Calculated properties

[hybrid DFT (HSE06)] SnCd₂O₄ (Pbca): theoretical energy band gap = 2.01 eV
[an estimate of Ce³⁺'s light (r²SCAN+U ΔSCF and a learned potential's force constants, scaled to measurement)] Ba2Sr4AlSiO9F (I-4): estimated Ce³⁺ 5d→4f emission energy = 2.84 eV
[r²SCANh] Na8Mg2In4SnGeTeSe4S11 (P1): theoretical energy band gap = 0.85 eV
[DFT (r2SCAN)] Ni₂Co₅(112) surface (C2/m): ΔE_ads of undissociated H₂S at the r²SCAN level = -0.66 eV
[DFT (r2SCAN)] Zr₃N₄ (I4₁32), He at an interstitial site: binding energy (BE) of one additional He atom = -0.59 eV, partial atomic volume of a single added He atom = 1.8 Å³, ΔM_tot of the cell on adding one He atom = 0.00 μ_B
[DFT (r2SCAN)] NbBiKRbO₆ (Pc): net magnetization = 0.00 μB/atom
[hybrid DFT (HSE06)] PdGeS (Pca2₁): theoretical energy band gap = 0.47 eV
[DFT (r2SCAN)] AlZrY₄Si₂ (C2/m), non-spin-polarized: mass density = 4.52 g/cm3, atomisation energy per atom = 5.02 eV/atom, DOS at E_F = 0.728 per eV per atom